compound & space group & case & experimental value & method & remark & result \\
\hline
LiGaC & P6_3/mmc, #194 & - & - & GGA-PBE & - & volumetric mass density 3.900 g cm⁻³; mean nearest-neighbour distance 2.218 Å; unit-cell parameter a 3.407 Å; unit-cell edge length c 7.511 Å; mean distance d_avg of the 3 nearest atoms from the Ga site 1.967 Å \\
CdHgS2 & P-4m2, #115 & - & - & PBEsol+D3(BJ) & doubtful: the gap is so narrow that the bands may be inverted & me* 0.04 m_0 \\
ScAlN2 & C2/m, #12 & - & - & LDA & - & calculated bandgap 0.6 eV \\
ScBa2Ni3O7 & Pmmm, #47 & P = 8 GPa & - & r²SCAN & - & magnetic moment per atom 0.2 μ_B/atom \\
natroxalate (NaCO2) & - & - & volume = 11.92 Å³/atom (295 K, diffraction) & PET-OMAD-S (machine-learned potential) & - & mean atomic volume 12 Å3/atom \\
Ga4PN3 & P-43m & - & - & SevenNet-l3i5+D3(BJ) (machine-learned potential) & - & mean atomic volume 13 Å3/atom \\
CaAl2Si2 & P-3m1, #164 & +1% isotropic strain within the (0001) plane & - & PBEsol+D3 & - & density of electronic states g(E) within roughly 0.2 eV on either side of the Fermi level 0.155 states/eV per atom; total energy per atom referenced to zero strain 2.127 meV/atom; mean in-plane stress σ∥ (positive = tensile) 1.606 GPa \\
CuAu-ordered Ga2AsSb & P-4m2 & - & - & r²SCAN & - & mean atomic volume 26 Å3/atom \\
KScTi2O6 & Amm2, #38 & - & - & r²SCAN & - & heat of formation -3.2 eV/atom \\
Re2Mo2SeTe7 & Pm, #6 & - & - & r²SCAN+rVV10 & - & volumetric mass density 8.434 g cm⁻³; mean nearest-neighbour distance 2.679 Å; unit-cell parameter a 6.231 Å; b-axis length 3.446 Å; unit-cell edge length c 14.11 Å; β angle of the conventional unit cell 93.22 ° \\
TiBiSc2O6 & R32, #155 & P = 6 GPa & - & r²SCAN & - & largest atomic spin magnetic moment 0.474 Bohr magnetons \\
cubic ScB12 & - & -1.5% isotropic strain within the (110) plane & unstrained ScB12 (phase not stated): band gap = 0 eV (a metal, no gap) & GGA-PBE & - & calculated bandgap 0.0 eV \\
ScCu2InO4 & C2/m, #12 & - & - & GGA-PBEsol & - & me* 0.51 m_0 \\
Mo4AlS8 & F-43m & - & - & rev-vdW-DF2 & - & magnetic moment per atom 0.1 μ_B/atom \\
SiGe & I-4m2 & - & - & r²SCAN & doubtful: it includes the strain energy of another functional's geometry & heat of formation 0.4 eV/atom \\
Pb3SnS4 & P4/mmm, #123 & +2.4% biaxial strain in (110), no Poisson relaxation & - & GGA-PBEsol & - & total energy per atom referenced to zero strain 13.68 meV/atom; mean in-plane stress σ∥ (positive = tensile) 3.379 GPa \\